Simulation summary

BaMg2Pb2 in P4/nmm by r²SCAN → solar absorptivity of a planar surface 46 %, plasmonic quality factor −ε1/ε2 at 532 nm 0.00, reflectance at 532 nm 54 %, light transmittance τv of a layer of thickness 10 nm under daylight illumination 19 %
KGaBr4 (potassium tetrabromogallate) in Ama2 by r²SCAN+rVV10 → atomic volume 34 Å³/atom
K2Ag2SnSe4 in C222 by r²SCAN+rVV10 → computed smallest direct gap 1.03 eV
PuPt4Ge12 in Im-3 by GGA-PBEsol → maximum magnetic moment on an individual atom 5.14 μB, μ0M 0.00 T, absolute spin polarisation at the Fermi level 0.0 %, FM stabilisation energy against the most favourable competing order -13 meV per magnetic atom
Cu3Au-type PdCu3 by r²SCAN → atomic volume 12 Å³/atom; vs experimental value: volume = 12.56 Å³/atom (diffraction)
Ba2AsCl in C2/c by r²SCAN+rVV10 → crystal density 4.45 g cm⁻³, energy relative to the most stable decomposition products -16 meV per atom, E_coh per atom 4.24 eV/atom
RbK2(TeO3)F in Cm by HSE → computed smallest direct gap 5.18 eV
Tl2CdSe2 in I-42d by r²SCAN+rVV10 → lowest optical phonon frequency at Γ 23 cm-1, maximum phonon frequency ω_max 186 cm-1
TiO(SeO4) in Pnma by r²SCAN+rVV10 → magnetic moment 0.0 μ_B/atom
Nb2Te3 in C2/m by r²SCAN+rVV10 → solar absorptivity of a planar surface 55 %, color coordinate difference a* − b* 0.00
Ag2ZnCl6 in C222 by r²SCAN+rVV10, for the best-conducting or the mean polarisation → photon energy for an interband contribution of 1 to the imaginary permittivity (light polarized along the best-conducting direction or polarization-averaged) 0.50 eV, ħω_p of the lowest plasmon (most conductive polarisation or polarisation average) 2.95 eV
Mg2Ga2Se5 in P-3m1 by r²SCAN+rVV10 → heat of formation -1.0 eV/atom